{"formula": "cubic Mg2Hf3O8 (210)", "sg": "#212", "xc": "r²SCAN", "surface energy [J/m2]": 1.38}
{"formula": "TiS2", "sg": "I-42d", "xc": "HSE06", "volume [Å³/atom]": 27.2, "experiment": "TiS2 (C2/m): volume 39.12 Å³/atom (diffraction)"}
{"formula": "orthorhombic Be2GeB2O7", "sg": "#44", "xc": "HSE06", "calculated least direct gap [eV]": 4.47}
{"formula": "V2O5", "sg": "Ama2", "case": "(010) surface", "xc": "r²SCAN", "remark": "may be polar", "surface energy [J/m2]": 0.51}